{"compound": "monoclinic CoIrCl6", "space_group": "C2", "method": "rev-vdW-DF2", "hole conductivity effective mass (directional harmonic mean) [m_e]": 1.940}
{"compound": "Pb3SO6", "space_group": "P21/m", "system": "sheet, 2 layers", "method": "optB88-vdW", "E_vac − E_CBM [eV]": 3.7}
{"compound": "Sn2GeSiO8", "space_group": "P2/m", "system": "neutral Si-on-Ge antisite, 48-atom cell, from the pure elements", "method": "MACE-MPA-0 (machine-learned potential)", "E_f [eV]": -2.5}
{"compound": "fcc Ir", "system": "(001)-oriented surface, 9.6 Å slab", "method": "DFT-PBEsol", "electron work function [eV]": 5.7, "measured": "work function = 5.67 eV (fcc, single crystal, (001) face)"}
{"compound": "orthorhombic Sn3ZnO4", "space_group": "Pmm2", "method": "PBE+D3(BJ)", "effective mass of electrons [m_e]": 0.48}
{"compound": "orthorhombic K2Au8Sn3Ge", "space_group": "Fmm2", "method": "WC", "remark": "doubtful: it includes the strain energy of another functional's geometry", "KAu4Sn2–KAu4Ge2 mixing energy (I4/mcm endmembers as reference) [meV per atom]": 2.502}
{"compound": "Hf2Mo2CN", "space_group": "Cmmm", "system": "(100) surface, 7.0 Å film", "method": "DFT-PBEsol", "avg. NN distance rNN [Å]": 2.107, "film thickness t from the outermost nuclear positions [Å]": 5.954, "closest atom–atom distance [Å]": 1.985}
{"compound": "monoclinic GeSiO4", "space_group": "P21", "system": "(001)-oriented surface, 7.0 Å slab", "method": "HSE06@PBE", "ionization energy [eV]": 9.5}
{"compound": "rhombohedral AgSbTe2", "method": "PET-OMAD-S (machine-learned potential)", "V/N [Å³ per atom]": 27, "measured": "AgSbTe2 (P4/mmm): volume = 27.91 Å³/atom (293 K, diffraction)"}
{"compound": "tetragonal Mg3H2Cl4", "space_group": "I4/mmm", "system": "neutral Mg monovacancy (6-fold site), 36-site supercell", "method": "PBE0@PBE", "theoretical E_LUMO − E_HOMO [eV]": 3.859, "total magnetization of the cell [μ_B]": 2, "maximum local spin moment [μ_B]": 0.244}
{"compound": "MgAl2H8", "system": "ultrathin sheet", "method": "DFT-HSE06", "E_vac − E_CBM [eV]": 2.7}
{"compound": "Ga3PAsSb", "space_group": "Imm2", "system": "(100) surface, 8.2 Å film", "method": "DFT-PBE", "ionization energy [eV]": 4.6}
{"compound": "orthorhombic BP", "space_group": "Fmm2", "system": "ultrathin sheet, 5L", "method": "rev-vdW-DF2", "cleavage energy [J/m²]": 0.3}
{"compound": "Y2CaSe4", "space_group": "Fd-3m", "method": "r2SCAN+rVV10", "effective mass of electrons [m_e]": 0.50}
{"compound": "hexagonal YNiAl", "space_group": "P-62m", "system": "neutral Al-on-Ni antisite (9-fold site), 27-site supercell", "method": "DFT-r2SCAN", "electronic DOS in a window of about ±0.4 eV centered on the Fermi energy [states/eV per atom]": 0.640}
{"compound": "trigonal TiPI", "space_group": "P3m1", "system": "ultrathin sheet, 1 layer thick", "method": "PBE+D3(BJ)", "cleavage energy [J/m²]": 0.6}